DFT results

Compound; Space group; Case; Theory; Remark; Result; measured
TaMoSSe3; P3m1; S-site N (N(S)), 1/4 substitution; rev-vdW-DF2; -; "cell length a 3.331 Å; c-axis lattice parameter 12.75 Å; average of the 3 shortest interatomic distances from the doping site 2.016 Å; per-atom volume change ΔV/V0 -0.930 %"; -
PtNi3Si8; P4/mmm; -; r2SCAN; -; average DOS within approximately ±0.4 eV of the Fermi level 0.256 states/eV per atom; -
Ge3C5; P-43m; -; GFN1-xTB (tight binding); -; V/N 10.4 Å³ per atom; -
beta-Si3N4; -; -; optB88-vdW; doubtful: it includes the strain energy of another functional's geometry; enthalpy of formation -1.33 eV/atom; formation enthalpy = -1.226 eV/atom (powder, 298.15 K, fluorine combustion calorimetry)
HfSTe; P-6m2; -; PBE+D3(BJ); -; "cell length a 3.618 Å; c-axis lattice parameter 12.98 Å"; -
V2Cl; C222; (001) facet, 17.2-Å-thick slab; PBE; -; average DOS within approximately ±0.2 eV of the Fermi level 1.462 states/eV per atom; -
InGaAl4N6; P3m1; neutral Al vacancy (site 2 of 4), 36-atom cell; PBEsol; -; "mean radial displacement of the defect's first coordination shell (positive outward) 0.233 Å; maximum host-atom displacement Δr_max 0.332 Å"; -
ScAlO3; R3c; (11-20) facet, 5.1-Å-thick slab; rigid-ion Morse (force field); -; surface energy 2.04 J/m^2; -
Al2InGa3As6; P31m; -; AM05; doubtful: it includes the strain energy of another functional's geometry; enthalpy of formation -0.34 eV/atom; -
ordered Ge0.5Si0.5O2; P21/c; -; PBE; -; V/N 8.9 Å³ per atom; -
rock-salt LaAs; Fm-3m; -; PBEsol; -; cell length a 6.111 Å; a = 6.137 Å (NaCl type)
CoPtGeSi; Pmc21; (010) facet, 18.1-Å-thick slab; PBEsol; -; surface energy 2.00 J/m^2; -
ordered Ta0.6Nb0.4; C2/m; -; MACE-MPA-0 (machine-learned potential); without LO-TO splitting; ω_max(Γ) 186 cm^-1; -
ordered InAs0.5Sb0.5; Cm; (010) facet, 11.4-Å-thick slab; PBE; doubtful: it includes the strain energy of another functional's geometry; surface energy 0.25 J/m^2; -
CdCl2; -; neutral vacancy on the Cd sublattice (V(Cd)) in a sheet, periodic cell with 36 atoms; HSEsol; -; electron affinity χ 8.62 eV; -
PbBi2Se4; R-3m; free-standing 2D crystal, 1L; rev-vdW-DF2; -; electron affinity χ 5.23 eV; -
Ruddlesden-Popper Ba2PbO4; I4/mmm; (001) surface, 19.9 Å film; PBEsol; -; electron affinity χ 2.69 eV; -
Ag; Fm-3m; -; PBE; -; "cell length a 4.148 Å; ρ_calc 10.04 g/cm^3; mean distance to the closest neighbouring atom 2.933 Å; closest atom–atom distance 2.933 Å"; a = 4.079 Å (fcc, X-ray diffraction), density = 10.5 g/cm³ (cubic close-packed)
ordered InSb0.75As0.25; P-43m; -; PBE+D3(BJ); -; enthalpy of formation -0.07 eV/atom; -
LaTi2BiO6; Pmm2; -; PBEsol; -; enthalpy of formation -2.76 eV/atom; -
HfZr5Au2Ag; Fmm2; (100) surface, 4.6 Å film; LDA; doubtful: it includes the strain energy of another functional's geometry; surface energy 2.05 J/m^2; -
NiPd; R-3m; -; PBEsol; -; V/N 12.7 Å³ per atom; -
CrTaO4; Cmmm; (100) facet, 6.5-Å-thick slab; PBEsol; -; "mean distance to the closest neighbouring atom 1.881 Å; distance between the top and bottom atomic planes of the slab 5.910 Å; closest atom–atom distance 1.812 Å"; -
MoSSe; P63mc; free-standing 2D crystal, 3-layer-thick film; HSE06@PBE; doubtful; IP 6.01 eV; -
C15 MgCu2; -; neutral interstitial O (O(i)), periodic cell with 24 atoms; PBEsol; -; average DOS within approximately ±0.4 eV of the Fermi level 0.342 states/eV per atom; -
ZrMo2S6; Cm; free-standing 2D crystal, 2-layer-thick film; PBE+D3(BJ); -; average DOS within approximately ±0.2 eV of the Fermi level 0.584 states/eV per atom; -
wurtzite MgTe; -; (11-20) facet, 6.9-Å-thick slab; PBE; -; electron affinity χ 3.13 eV; -
Zr4Al3; Cmmm; neutral vacancy on the Zr sublattice (V(Zr)) (8-fold site), supercell size: 28 atoms, chemical potential limit: Al-rich; LDA; doubtful: it includes the strain energy of another functional's geometry; defect formation enthalpy ΔHf 2.11 eV; -
Sr2NCl; R-3m; N-site O (O(N)), 1-in-7 doping, with +1% equibiaxial strain parallel to (0001); PBE; doubtful: it includes the strain energy of another functional's geometry; ΔE_sub -2.86 eV; -
LaYO3; R32; Ba substituting for Y, 1 in 6; vdW-DF-C09; -; "calculated widest band gap in the vicinity of the Fermi level 3.820 eV; calculated ε(lowest unoccupied) − ε(highest occupied) 0.000 eV"; -
BaCeO2F2; R3m; -; PBE; -; "C33 142.7 GPa; C44 47.13 GPa; Poisson's ratio (Voigt–Reuss–Hill average) 0.349; polycrystalline longitudinal sound velocity 4.806 km s⁻¹; aggregate shear-wave velocity VS 2.313 km s⁻¹; Debye temperature from elastic constants 302.3 K"; -
chalcopyrite BeSnAs2; I-42d; (110) facet, 7.9-Å-thick slab; PBEsol; -; electron affinity χ 4.55 eV; -